Calculated properties

According to HSE06+D3(BJ), monoclinic C18H8N4O2 (space group C2/m, monoclinic) has a volume of 9.8 Å³/atom. Experimentally, it has a volume of 10.04 Å³/atom (296 K, diffraction). According to LDA, SiSe2 (space group P-3m1) (+2.25% biaxial strain in the (0001) plane, other dimensions held) has a hole mass (harmonic mean over directions) of 0.819 m_e, an energy relative to the unstrained cell of 12.64 meV/atom and a mean in-plane stress, positive in tension of 4.198 GPa. According to r2SCAN+rVV10, monoclinic Al2Ge2TeSe (space group P2/m, monoclinic) has a hole mass (harmonic mean over directions) of 0.338 m_e. According to SevenNet-l3i5 (machine-learned potential), monoclinic Ni-Pd-Cu-Sn compound NiPd2CuSn4 (space group C2/m, monoclinic) has an energy of formation of -0.32 eV/atom. According to LDA, monoclinic TaNa2CsSe3O (space group Cm, monoclinic) (at 3 GPa) has a hole mass (harmonic mean over directions) of 1.028 m_e. At the rVV10 level, SnSb (space group R3m) shows a density of states within about 0.2 eV of the Fermi level of 0.144 states/eV per atom, a shear modulus (Hill average) of 13.59 GPa, a Young's modulus (Hill average) of 35.42 GPa, an elastic constant C11 of 60.12 GPa, an elastic constant C12 of 22.32 GPa and an elastic constant C13 of 17.05 GPa. At the r²SCAN level, tetragonal Ca-Au-Cd compound CaAuCd3 (space group I4mm, tetragonal) shows a volume of 23.9 Å³/atom. According to SevenNet-0 (machine-learned potential), SnSb3 (space group R-3m) has an energy of formation of 0.00 eV/atom. According to GGA-PBEsol, hexagonal Rh-Ni compound Rh3Ni (space group P63/mmc, hexagonal) (remark: doubtful) has an energy of formation of 0.07 eV/atom. According to r2SCAN+D4, triclinic C5H3ClN2O2 (space group P1, triclinic) has a theoretical smallest direct gap of 3.049 eV. At the PBEsol+DMFT level, monoclinic Nb-Fe compound Nb2Fe7 (space group C2/m, monoclinic) (with the lattice vectors of Hf2Fe7) shows a largest lasting moment of a d shell in the paramagnet of 1.266 μB, a largest instantaneous moment of a d shell of 2.161 μB and a mass enhancement of the quasiparticles of 2.532. At the GGA-PBEsol level, Pb3Hg2Se5 (space group R-3m) shows a density of states within about 0.2 eV of the Fermi level of 0.108 states/eV per atom. According to r²SCAN, Tl2AsBi (space group I-42d) (-1.2% biaxial strain in the (110) plane) has a volume of 35.1 Å³/atom. At the HSE level, orthorhombic W-Ru-Co-Al compound WRuCoAl (space group Pmmm, orthorhombic) shows a bulk modulus of 240 GPa. At the LDA level, tetragonal Sc4CSb2 (space group I4/mmm, tetragonal) shows a volume of 19.6 Å³/atom. According to GGA-PBEsol, rhombohedral cadmium hafnium fluoride CdHfF6 (space group R-3, rhombohedral) has a volume of 18.6 Å³/atom. According to mBJ, orthorhombic lithium oxide Li2O (space group Pnma, orthorhombic) (uniaxial [001] strain of +0.75%) (remark: doubtful) has a hole mass (harmonic mean over directions) of 1.918 m_e. At the GGA-PBEsol level, La2IrO5 (space group I4/m) shows a density of states within about 0.4 eV of the Fermi level of 0.576 states/eV per atom. At the r²SCAN level, rhombohedral cadmium tin selenide Cd4SnSe5 (space group R-3m, rhombohedral) shows a density of 6.718 g/cm³, a mean distance to the nearest neighbour of 2.859 Å, a lattice constant a of 4.071 Å, a lattice constant c of 49.77 Å and a mean distance from the Se site to its 6 nearest neighbours of 2.877 Å. At the GGA-PBEsol level, trigonal Mo-Ru compound Mo2Ru (space group P-3m1, trigonal) shows an energy of formation of 0.19 eV/atom. At the LDA level, PuPt2 (space group Fd-3m) shows a density of states within about 0.2 eV of the Fermi level of 2.614 states/eV per atom, a spin polarisation near the Fermi level of 87.52 %, a shear modulus (Hill average) of 91.65 GPa, a Young's modulus (Hill average) of 239.0 GPa, an elastic constant C11 of 304.5 GPa and an elastic constant C12 of 152.3 GPa. At the r²SCAN level, La2FeAlO6 (space group C2/m) (+1% biaxial strain in the (001) plane) shows a lattice constant a of 9.544 Å, a lattice constant b of 5.502 Å, a lattice constant c of 5.490 Å, a density of 6.492 g/cm³, a mean distance to the nearest neighbour of 2.020 Å and a shortest distance from La to its first shell of neighbours of 2.402 Å. At the r²SCAN level, SrRuCuZn (space group R3m) shows a density of 6.232 g/cm³, a mean distance to the nearest neighbour of 2.605 Å, a lattice constant a of 4.304 Å, a lattice constant c of 15.82 Å and a mean distance from the Ru site to its 6 nearest neighbours of 2.523 Å. According to HSE, MgSn2As2 (space group R-3m) has a density of states within about 0.2 eV of the Fermi level of 0.242 states/eV per atom.